Simulation summary

SnSr₂ (Pnma, No. 62)
functional: r²SCAN
volume per atom: 38.3 Å^3/atom
experiment: volume 37.94 Å³/atom (diffraction)

Ga₄Pt₅Ba₂ (Fmmm, No. 69)
functional: rev-vdW-DF2
N(E) within ~0.4 eV of E_F: 0.398 states/eV per atom

ZnAu₂Mn(110) surface (Fm-3m, No. 225), 8.9 Å thick film
functional: HSE
remark: doubtful: it includes the strain energy of another functional's geometry
surface energy per unit area: 0.93 J/m²

NbW5Mo2 (I4/mmm), neutral Mo-on-Nb antisite, 32-atom cell, from the pure elements
functional: r2SCAN+SOC
remark: doubtful: it includes the strain energy of another functional's geometry
E_form: 0.23 eV

PdScSi, film, in (11-20) orientation,, thickness: approx. 11 Å, indexing: ordered cell, substitution: Ni for outermost Pd
functional: r²SCAN
vacuum work function: 4.19 eV

InCuMg₄(100) surface (C2/c, No. 15), 7.6 Å thick film
functional: GGA-PBEsol
computed band gap E_g: 0.00 eV

ZnMg₅Ni₄Sr₂ (Cmmm, No. 65)
functional: PET-OMat-S (machine-learned potential)
remark: doubtful: the cell and its end members may not have kept one structure
excess enthalpy over a mechanical mixture of P6/mmm SrNi₂Zn₃ and P6/mmm SrNi₂Mg₃: 0.326 meV/atom

Ga₃InTeSe₃ (P1, No. 1), neutral selenium-on-tellurium antisite defect (site 1 of 2), 32-atom supercell
functional: r2SCAN+D3(BJ)
average outward displacement of the defect's nearest neighbors: -0.058 Å
maximum atomic displacement in the host lattice: 0.087 Å

La3BiS2 (P-3m1)
functional: PET-OMAD-S (machine-learned potential)
formation enthalpy: -1.68 eV atom⁻¹

MgRh4Zn2Ge (P4/mmm)
functional: HSE
N(E) within ~0.4 eV of E_F: 0.253 states/eV per atom

La2Ni3IrSn4 (P-4m2), neutral La vacancy, 30-atom cell
functional: HSE
N(E) within ~0.4 eV of E_F: 0.491 states/eV per atom

Sn₂AgAs₃ (Cc, No. 9)
functional: GGA-PBEsol
cell parameter a: 7.349 Å
length of lattice vector b: 12.80 Å
lattice constant c: 7.386 Å
crystal density: 5.773 g/cm³
mean nearest-neighbour (NN) spacing: 2.555 Å
β (conventional cell): 109.3 °